With PBE+D3(BJ), we obtain for Te substituting for As (site 4 of 4) in GaAl4As4Sb (space group Cm) (1 in 12) (remark: doubtful: it includes the strain energy of another functional's geometry) a substitution energy of 1.09 eV.
With r2SCAN meta-GGA, we obtain for NiRuGeSi (space group P21, monoclinic) a volume of 12.7 Å³ per atom.
Calculations on the (0001) surface of ordered Si0.5Ge0.5 (space group R-3m, rhombohedral) (19.2 Å slab, dangling bonds saturated with H) with GGA-PBEsol yield a surface energy relative to the bulk and H2 molecules of 0.278 J/m².
Calculations on PtPb4 (space group Ccce) with MACE-MPA-0 (machine-learned potential) (remark: without LO-TO splitting) yield a highest zone-center phonon of 97 cm⁻¹.
With GGA-PBE, we obtain for AlInNSb (space group R3m, rhombohedral) a volume of 22.3 Å³ per atom.
With GGA-PBEsol, we obtain for the (010) surface of ZrTiSi4 (space group Amm2) (5.4 Å film) a density of states within about 0.2 eV of the Fermi level of 0.811 states/eV per atom.
With HSE06@PBE, we obtain for the (100) surface of CdMg5O6 (space group C2/m, monoclinic) (13.9 Å thick film) an ionization energy of 5.61 eV.
Calculations on the neutral Se(Te) defect (site 1 of 2) in ordered CdS0.4Se0.2Te0.4 (space group Cm, monoclinic) (30-atom cell, μi = μi(pure element)) with GGA-PBEsol yield a formation energy of -0.51 eV.
With PET-OMAD-S (machine-learned potential), we obtain for LiZr (space group P4/nmm, tetragonal) a formation energy of 0.10 eV per atom.
Calculations on NaLiTa2O6 (space group R3) with MACE-MPA-0 (machine-learned potential) yield a bulk modulus of 103 GPa.
With GGA-PBEsol, we obtain for ordered Sn0.25Si0.5Ge0.25O2 (space group C2, monoclinic) a mean distance from Si to its 4 nearest neighbours of 1.632 Å and a mean distance from Ge to its 4 nearest neighbours of 1.744 Å.
With PET-OMAD-S (machine-learned potential), we obtain for Zr2HfN3 (space group Immm, orthorhombic) a transverse speed of sound in a polycrystal of 3.824 km/s and an elastic Debye temperature of 558.6 K.
With r2SCAN meta-GGA, we obtain for the (100) surface of Ag2CuSn (space group Pmn21) (6.9 Å film) a density of states within about 0.2 eV of the Fermi level of 0.313 states/eV per atom.
With PBE+D3(BJ), we obtain for an ultrathin sheet of Bi2Te3 (space group R-3m, rhombohedral) (layer number N = 1) an ionization energy of 5.36 eV. Experimentally, Bi2Te3 (R-3m) has an ionisation energy of 5.3 eV (photoemission threshold).
Calculations on the neutral C(i) defect in Ge3C (space group P2/m, monoclinic) (supercell of 32 atoms) with GFN1-xTB (tight binding) yield a density of states within about 0.4 eV of the Fermi level of 0.270 states/eV per atom.
With PBEsol+D3(BJ), we obtain for a sheet of Bi2Te2S (space group R-3m) (2 layers) a hole mass (harmonic mean over directions) of 0.305 m_e.
Calculations on WP (space group P-6m2) with GGA-PBE (remark: doubtful: it includes the strain energy of another functional's geometry) yield a formation energy of -0.39 eV per atom.
With HSE06 hybrid DFT, we obtain for an ultrathin sheet of ordered W0.5Mo0.5S2 a computed widest gap near the Fermi level of 2.281 eV and a computed gap between filled and empty levels of 2.281 eV.
Calculations on the (100) surface of t-HfO2 (8.8 Å thick film) with DFT-LDA yield a surface energy of 1.86 J/m².
With GGA-PBE, we obtain for Al3In2CuO8 (space group P1, triclinic) a lattice constant a of 3.269 Å, a lattice constant b of 5.744 Å and a lattice constant c of 8.703 Å.
Calculations on AlB3P4 (space group P-43m, cubic) with SevenNet-l3i5 (machine-learned potential) yield a transverse speed of sound in a polycrystal of 5.386 km/s and an elastic Debye temperature of 763.1 K.
With GGA-PBE, we obtain for dhcp Al ((0001) biaxial strain, ε∥ = +2%) a density of states within about 0.4 eV of the Fermi level of 0.406 states/eV per atom.
Calculations on pyrolusite (MnO2) with DFT-LDA yield a density of states within about 0.4 eV of the Fermi level of 0.277 states/eV per atom and a largest spin moment on one atom of 2.581 μB. When it is measured, the ordered moment is 2.34 μB (for Mn).
Calculations on the (110) surface of Si2CGe (space group I-42d, tetragonal) (3.5 Å thick film) with LAK yield an ionization energy of 5.10 eV.
With r2SCAN meta-GGA, we obtain for the Bi(Si) defect in GeSi2O6 (space group C2, monoclinic) (1/8 substitution) a net spin moment of the cell of 1 μB and a largest spin moment on one atom of 0.301 μB.
With revPBE+D3(BJ), we obtain for a neutral Bi vacancy (site 2 of 5) in Bi5SbTe6 (space group P3m1) (36-atom cell) (remark: doubtful: the moment doesn't fit the electron count, so bands are partly filled on this k-mesh) a computed widest gap near the Fermi level of 0.215 eV and a computed gap between filled and empty levels of 0.000 eV.
With HSE06@PBE, we obtain for the (010) surface of RbAuBr3 (space group C2/m) (7.5 Å film) a computed band gap of 2.20 eV.
With PBE+D3(BJ), we obtain for the Al(Pb) defect in Pb2TiS6 (space group P-3m1, trigonal) (1/8 substitution) a lattice constant a of 3.664 Å, a lattice constant c of 16.45 Å, a mean distance from the doped site to its 6 nearest neighbours of 2.441 Å and a change in volume per atom of -3.776 %.
With HSE06@PBE, we obtain for Cd3SeTe2 (space group Imm2, orthorhombic) a computed smallest direct gap of 1.326 eV.
With DFT-LDA, we obtain for the (110) surface of zinc-blende BN (9.0 Å thick film) a computed smallest direct gap of 2.564 eV. Experimentally, BN (hexagonal (h-BN), P63/mmc) has a smallest direct gap of 6.45 eV (film, doped, 300 K, photocurrent excitation spectroscopy).
With r2SCAN meta-GGA, we obtain for ordered Ta0.5Nb0.5C (space group P-6m2, hexagonal) a lattice constant a of 3.696 Å and a lattice constant c of 4.426 Å.
Calculations on the neutral V(C) defect in Pu2C3-type La2C3 (supercell of 40 atoms) with GGA-PBE yield a mean outward shift of the defect site's first shell of neighbours of -0.244 Å and a largest shift of a host atom of 0.362 Å.